First-principles data

1. LaB₆ (Pm3̄m): MS2 theoretical VBM–CBM gap 0.00 eV
2. Li2WO3(TeO3) (P21/c), on the r2SCAN structure: an optimally tuned hybrid with spin-orbit coupling theoretical VBM–CBM gap 5.65 eV
3. ThOS (P4/nmm), with r2SCAN cell and atomic positions: HISS theoretical VBM–CBM gap 2.52 eV; vs measured: band gap = 2.22 eV (single crystal, single-crystal optical absorption)
4. CoSb₃ (Im3̄): HSEsol theoretical VBM–CBM gap 0.72 eV; vs measured: band gap = 0.03 eV (skutterudite, ultraviolet photoemission spectroscopy)
5. Pb3(B3O7)(NO3) (Pnma), on the r2SCAN structure: r²SCAN with spin-orbit coupling theoretical VBM–CBM gap 3.40 eV
6. α-P₄S₃: HSEsol theoretical VBM–CBM gap 3.41 eV
7. Ca2ZnSi2O7 (P-421m): PBE0 theoretical VBM–CBM gap 6.63 eV
8. SrB₄O₇ (Pmn2₁): vdW-DF3-opt2 theoretical VBM–CBM gap 7.27 eV; vs measured: optical gap = 10.33 eV (orthorhombic Pmn21, optical absorption edge)
9. TlHgCl₃ (Pnma), geometry: r2SCAN-rVV10: an optimally tuned hybrid with spin-orbit coupling theoretical VBM–CBM gap 4.38 eV; vs measured: band gap = 2.74 eV (single crystal, 292 K, optical absorption edge)
10. spinel ZnCo₂O₄, structure optimized with r2SCAN+U: HSE06 with spin-orbit coupling theoretical VBM–CBM gap 3.99 eV; vs measured: ZnCo2O4 (Fd-3m): optical gap = 2.26 eV (film, optical transmission)
11. ZrW2O8 (P213), on the r2SCAN structure: r²SCAN0 theoretical VBM–CBM gap 6.29 eV; vs measured: band gap = 4.0 eV (powder)
12. NaSb (P21/c): r²SCAN+rVV10, corrected for spin-orbit coupling theoretical VBM–CBM gap 0.68 eV; vs measured: band gap = 0.82 eV
13. spinel-type K₂Hg(CN)₄: r²SCANh theoretical VBM–CBM gap 7.23 eV
14. Mg₁₀Si₃O₁₄(OH)₄ (Pnn2): DFT-HSE06 theoretical VBM–CBM gap 7.11 eV
15. CsErZnTe₃ (Cmcm): r²SCAN+D4 (remark: 4f levels left out) theoretical VBM–CBM gap 1.76 eV; vs measured: band gap = 2.12 eV (orthorhombic, approximate)
16. AgPd(IO3)3 (P-1): rev-vdW-DF2 theoretical VBM–CBM gap 1.53 eV
17. GaBr₃ (P2₁/c): DFT-PBE theoretical VBM–CBM gap 3.41 eV
18. half-Heusler ZrNiSn (F4̄3m): rVV10 theoretical VBM–CBM gap 0.50 eV; vs measured: band gap = 0.45 eV (half-Heusler, single crystal, optical reflectivity with Kramers-Kronig analysis)
19. FeSb2O4 (P42/mbc): revPBE+D3 (remark: D3 may have made this false) theoretical VBM–CBM gap 0.32 eV
20. La2Ti2O7 (P21): PBE0 theoretical VBM–CBM gap 5.32 eV; vs measured: band gap = 3.8 eV (monoclinic perovskite)
21. HgF (I4/mmm): r²SCAN0 theoretical VBM–CBM gap 3.26 eV
22. Cu₄O₃ (I4₁/amd), with r2SCAN cell and atomic positions: DFT-HSE06 theoretical VBM–CBM gap 2.53 eV; vs measured: Cu4O3 (I41/amd): band gap = 1.34 eV (film, UV-visible transmission)
23. cubic KZnF₃: LAK theoretical VBM–CBM gap 4.71 eV
24. CeOs₄P₁₂ (Im3̄): rev-vdW-DF2 theoretical VBM–CBM gap 0.23 eV; vs measured: optical gap = 0.3 eV (filled skutterudite, optical)